Calculated properties

In1 Li1 Mg2 Te4 [No. 121] / HSE / calculated E$_{g}$ (direct) 2.65 eV / calculated band-gap energy (incl. SOC) 2.37 eV / theoretical density 4.20 g cm⁻³ / energy above the lowest-energy combination of other phases 3 meV atom⁻¹
La2 O13 P4 [No. 20] / HSE / calculated E$_{g}$ (direct) 7.39 eV
Ba1 Nb2 O6 [No. 51] / HSE / calculated E$_{g}$ (direct) 3.90 eV / calculated band-gap energy (incl. SOC) 3.29 eV; vs measured: Ba1 Nb2 O6 (C2221): band gap = 3.84 eV (powder, diffuse reflectance)
O4 Ti1 Zr1 [No. 18] / HSE / calculated E$_{g}$ (direct) 4.35 eV / calculated band-gap energy (incl. SOC) 4.35 eV; vs measured: O4 Ti1 Zr1 (alloy, Pbcn): band gap = 3.65 eV (diffuse reflectance at room temperature)
Al2 Mo1 O6 [No. 136] / r2SCANh / calculated E$_{g}$ (direct) 2.07 eV / theoretical density 4.78 g cm⁻³ / energy above the lowest-energy combination of other phases 68 meV atom⁻¹
zinc-blende InSb / HSE / calculated E$_{g}$ (direct) 0.37 eV / calculated band-gap energy (incl. SOC) 0.11 eV; vs measured: band gap = 0.17 eV (zincblende, 300 K), band gap = 0.18 eV (zincblende, 298 K)
Cd1 S5 Zn4 [No. 156] / HSE / calculated E$_{g}$ (direct) 2.58 eV; vs measured: Cd1 S5 Zn4 (alloy, F-43m): band gap = 3.25 eV (film, 190 nm, optical absorption)
Mg2ZnO3 [P-3m1] / HSEsol / calculated E$_{g}$ (direct) 5.20 eV / theoretical density 4.86 g cm⁻³ / energy above the lowest-energy combination of other phases 34 meV atom⁻¹
As2 Ge3 Se6 [No. 166] / HSE / calculated E$_{g}$ (direct) 0.59 eV
Ba5Ta4O15 [P-3m1] / HSE / calculated E$_{g}$ (direct) 4.58 eV / calculated band-gap energy (incl. SOC) 4.46 eV; vs measured: band gap = 4.5 eV (powder, diffuse reflectance)
La2 O5 Sr2 [No. 64] / HSE / calculated E$_{g}$ (direct) 4.95 eV / calculated band-gap energy (incl. SOC) 4.91 eV / theoretical density 6.20 g cm⁻³ / energy above the lowest-energy combination of other phases 84 meV atom⁻¹
As3 Bi1 Ga4 [No. 215] / HSE06+D3 / calculated E$_{g}$ (direct) 0.45 eV / calculated band-gap energy (incl. SOC) 0.11 eV / theoretical density 6.17 g cm⁻³ / energy above the lowest-energy combination of other phases 60 meV atom⁻¹
Ga2 Ge1 N4 Zn1 [No. 121] / HSE / calculated E$_{g}$ (direct) 3.04 eV; vs measured: Ga2 Ge1 N4 Zn1 (alloy, P63mc): band gap = 3.02 eV
cubic perovskite LaAlO$_{3}$ / HSE / calculated E$_{g}$ (direct) 5.02 eV; vs measured: LaAlO3 (perovskite, R-3c): band gap = 5.6 eV
Ge1 O6 Te1 Zn1 [No. 163] / HSE / calculated E$_{g}$ (direct) 2.26 eV / calculated band-gap energy (incl. SOC) 2.26 eV / theoretical density 6.69 g cm⁻³ / energy above the lowest-energy combination of other phases 114 meV atom⁻¹
CuZnGaSe3 [C2221] / r2SCAN+rVV10 / calculated E$_{g}$ (direct) 0.84 eV / calculated band-gap energy (incl. SOC) 0.80 eV
Al1 Cu1 Hg2 S4 [No. 82] / HSE / calculated E$_{g}$ (direct) 1.38 eV / calculated band-gap energy (incl. SOC) 1.36 eV
Rb4CaCl6 [R-3c] / HSE / calculated E$_{g}$ (direct) 6.45 eV
In2TeSe [R3m] / r²SCAN / calculated E$_{g}$ (direct) 0.66 eV
In1 Rb1 Te1 [No. 62] / HSE06+D3 / calculated E$_{g}$ (direct) 1.64 eV / calculated band-gap energy (incl. SOC) 1.08 eV / theoretical density 4.93 g cm⁻³ / energy above the lowest-energy combination of other phases 115 meV atom⁻¹
Ge1 Sc2 Te4 [No. 12] / HSE / calculated E$_{g}$ (direct) 1.56 eV / calculated band-gap energy (incl. SOC) 1.23 eV / theoretical density 5.36 g cm⁻³ / energy above the lowest-energy combination of other phases 43 meV atom⁻¹
Bi1 La1 Se3 [No. 62] / HSE / calculated E$_{g}$ (direct) 1.74 eV / calculated band-gap energy (incl. SOC) 1.12 eV
Mo2 O6 Ta1 [No. 102] / r2SCAN+U / calculated E$_{g}$ (direct) 1.07 eV
Lu1 O5 Sc1 Si1 [No. 15] / HSE / calculated E$_{g}$ (direct) 6.31 eV